According to DFT-r2SCAN, Rh<sub>2</sub>GdGeSi [No. 129] has a maximum local magnetic moment of 7.14 μB, a volume magnetization μ<sub>0M</sub> of 0.00 T, an abs((N_↑ − N_↓)/(N_↑ + N_↓)) at E<sub>F</sub> of 0.0 % and a min(E<sub>non</sub>-FM) − E<sub>FM</sub> of -31 meV per magnetic atom.
According to r2SCAN+U, Ca2Ni3F15 [R3] (remark: the magnetic order is undecided) has a maximum local magnetic moment of 2.16 μB, a volume magnetization μ<sub>0M</sub> of 0.14 T and a min(E<sub>non</sub>-FM) − E<sub>FM</sub> of 0.0 meV per magnetic atom.
According to DFT-PBE, U<sub>2</sub>RhC<sub>2</sub> (uranium rhodium carbide) [No. 139] has a maximum local magnetic moment of 0.84 μB, a volume magnetization μ<sub>0M</sub> of 0.33 T, an abs((N_↑ − N_↓)/(N_↑ + N_↓)) at E<sub>F</sub> of 62 % and a min(E<sub>non</sub>-FM) − E<sub>FM</sub> of 2 meV per magnetic atom.
At the r2SCAN+U+rVV10 level, MnWBr5 [C2221] shows a maximum local magnetic moment of 4.46 μB and a volume magnetization μ<sub>0M</sub> of 0.00 T.
At the r2SCAN+rVV10 level, Cs<sub>2</sub>FeCl<sub>5</sub> (cesium iron chloride) [No. 123] shows a maximum local magnetic moment of 3.94 μB, a volume magnetization μ<sub>0M</sub> of 0.00 T and a min(E<sub>non</sub>-FM) − E<sub>FM</sub> of -117 meV per magnetic atom.
According to DFT-PBE, CrSrHO<sub>2</sub> [No. 51] has a maximum local magnetic moment of 2.07 μB, a volume magnetization μ<sub>0M</sub> of 0.00 T and a min(E<sub>non</sub>-FM) − E<sub>FM</sub> of -190 meV per magnetic atom.
According to DFT-PBE, NaFeCr<sub>2</sub>O<sub>8</sub> (sodium iron chromium oxide) [No. 12] has a maximum local magnetic moment of 3.61 μB, a volume magnetization μ<sub>0M</sub> of 0.00 T and a min(E<sub>non</sub>-FM) − E<sub>FM</sub> of -42 meV per magnetic atom.
According to DFT-r2SCAN, Cs<sub>2</sub>HgMnCl<sub>6</sub> (cesium mercury manganese chloride) [No. 123] has a maximum local magnetic moment of 4.37 μB, a volume magnetization μ<sub>0M</sub> of 0.00 T and a min(E<sub>non</sub>-FM) − E<sub>FM</sub> of -46 meV per magnetic atom.
According to r2SCAN+U, Cs<sub>2</sub>AgFeBr<sub>6</sub> (cesium silver iron bromide) [No. 225] has a maximum local magnetic moment of 3.95 μB, a volume magnetization μ<sub>0M</sub> of 0.00 T and a min(E<sub>non</sub>-FM) − E<sub>FM</sub> of -72 meV per magnetic atom.
According to DFT-PBE, zircon-type VGdO<sub>4</sub> has a maximum local magnetic moment of 6.83 μB, a volume magnetization μ<sub>0M</sub> of 0.00 T and a min(E<sub>non</sub>-FM) − E<sub>FM</sub> of -2 meV per magnetic atom.
At the DFT-PBE level, FeSr<sub>2</sub>O<sub>3</sub>F [No. 129] shows a maximum local magnetic moment of 3.32 μB, a volume magnetization μ<sub>0M</sub> of 0.00 T and a min(E<sub>non</sub>-FM) − E<sub>FM</sub> of -270 meV per magnetic atom.
According to DFT-r2SCAN, Lu<sub>4</sub>Os<sub>7</sub>Ge<sub>6</sub> (lutetium osmium germanide) [No. 229] has a maximum local magnetic moment of 0.21 μB, a volume magnetization μ<sub>0M</sub> of 0.06 T, an abs((N_↑ − N_↓)/(N_↑ + N_↓)) at E<sub>F</sub> of 13 % and a min(E<sub>non</sub>-FM) − E<sub>FM</sub> of 1 meV per magnetic atom.
At the DFT-PBE level, KEuS<sub>2</sub> (potassium europium sulfide) [No. 166] shows a maximum local magnetic moment of 6.33 μB, a volume magnetization μ<sub>0M</sub> of 0.63 T, an abs((N_↑ − N_↓)/(N_↑ + N_↓)) at E<sub>F</sub> of 100 % and a min(E<sub>non</sub>-FM) − E<sub>FM</sub> of 1 meV per magnetic atom.
According to r2SCAN+U+rVV10, Mn<sub>3</sub>Cr<sub>2</sub>I<sub>12</sub> (manganese chromium iodide) [No. 148] has a maximum local magnetic moment of 4.59 μB, a volume magnetization μ<sub>0M</sub> of 0.44 T and a min(E<sub>non</sub>-FM) − E<sub>FM</sub> of 13 meV per magnetic atom.
According to r2SCAN+rVV10, CsCuCl<sub>3</sub> (cesium copper chloride) [No. 148] has a maximum local magnetic moment of 0.54 μB, a volume magnetization μ<sub>0M</sub> of 0.00 T and a min(E<sub>non</sub>-FM) − E<sub>FM</sub> of -8 meV per magnetic atom. Measurements on CsCuCl3 (hexagonal, P6122) find an ordered moment of 0.58 μB (for Cu, 4.2 K).
According to DFT-r2SCAN, Gd<sub>2</sub>AgGa<sub>3</sub> intermetallic [No. 156] has a maximum local magnetic moment of 7.14 μB, a volume magnetization μ<sub>0M</sub> of 0.00 T, an abs((N_↑ − N_↓)/(N_↑ + N_↓)) at E<sub>F</sub> of 0.0 % and a min(E<sub>non</sub>-FM) − E<sub>FM</sub> of -7 meV per magnetic atom.
At the r2SCAN+U level, RbCoO<sub>2</sub> (rubidium cobalt oxide) [No. 29] shows a maximum local magnetic moment of 2.66 μB, a volume magnetization μ<sub>0M</sub> of 0.00 T and a min(E<sub>non</sub>-FM) − E<sub>FM</sub> of -122 meV per magnetic atom.
According to r2SCANh, AgCuF4 [P21/c] has a maximum local magnetic moment of 0.82 μB, a volume magnetization μ<sub>0M</sub> of 0.00 T and a min(E<sub>non</sub>-FM) − E<sub>FM</sub> of -8 meV per magnetic atom.
At the DFT-PBE level, MnCuSb [P4/nmm] shows a maximum local magnetic moment of 3.74 μB, a volume magnetization μ<sub>0M</sub> of 0.00 T, an abs((N_↑ − N_↓)/(N_↑ + N_↓)) at E<sub>F</sub> of 0.0 % and a min(E<sub>non</sub>-FM) − E<sub>FM</sub> of -48 meV per magnetic atom. In the lab, MnCuSb (F-43m) shows an ordered moment of 3.8 μB (single crystal, for Mn, single-crystal neutron diffraction at low temperature).
At the r2SCAN+U level, FeF<sub>3</sub> (iron fluoride) [No. 140] shows a maximum local magnetic moment of 4.08 μB, a volume magnetization μ<sub>0M</sub> of 0.00 T and a min(E<sub>non</sub>-FM) − E<sub>FM</sub> of -162 meV per magnetic atom. Experiment gives FeF3 (R-3c) a saturation magnetisation of 0.004 T (300 K, weak ferromagnetic moment). Experiment gives FeF3 (pyrochlore, Fd-3m) an ordered moment of 3.32 μB (for Fe, neutron diffraction).
At the DFT-r2SCAN level, CoV<sub>2</sub>O<sub>5</sub>H [No. 9] shows a maximum local magnetic moment of 2.53 μB, a volume magnetization μ<sub>0M</sub> of 0.00 T and a min(E<sub>non</sub>-FM) − E<sub>FM</sub> of -112 meV per magnetic atom.
According to DFT-PBE, RbMnF<sub>4</sub> (rubidium manganese fluoride) [No. 3] has a maximum local magnetic moment of 3.23 μB, a volume magnetization μ<sub>0M</sub> of 0.44 T and a min(E<sub>non</sub>-FM) − E<sub>FM</sub> of 3 meV per magnetic atom. When RbMnF4 (P21/c) is measured, the ordered moment is 2.97 μB (for Mn, 1.5 K, neutron powder diffraction).
At the r2SCAN+U level, NiCo<sub>2</sub>TiO<sub>5</sub> (nickel cobalt titanium oxide) [No. 1] shows a maximum local magnetic moment of 2.54 μB, a volume magnetization μ<sub>0M</sub> of 0.75 T and a min(E<sub>non</sub>-FM) − E<sub>FM</sub> of -27 meV per magnetic atom.
According to r2SCAN+rVV10, Ba<sub>3</sub>Fe<sub>2</sub>O<sub>9</sub>H<sub>4</sub> [No. 1] has a maximum local magnetic moment of 3.66 μB, a volume magnetization μ<sub>0M</sub> of 0.00 T and a min(E<sub>non</sub>-FM) − E<sub>FM</sub> of -3 meV per magnetic atom.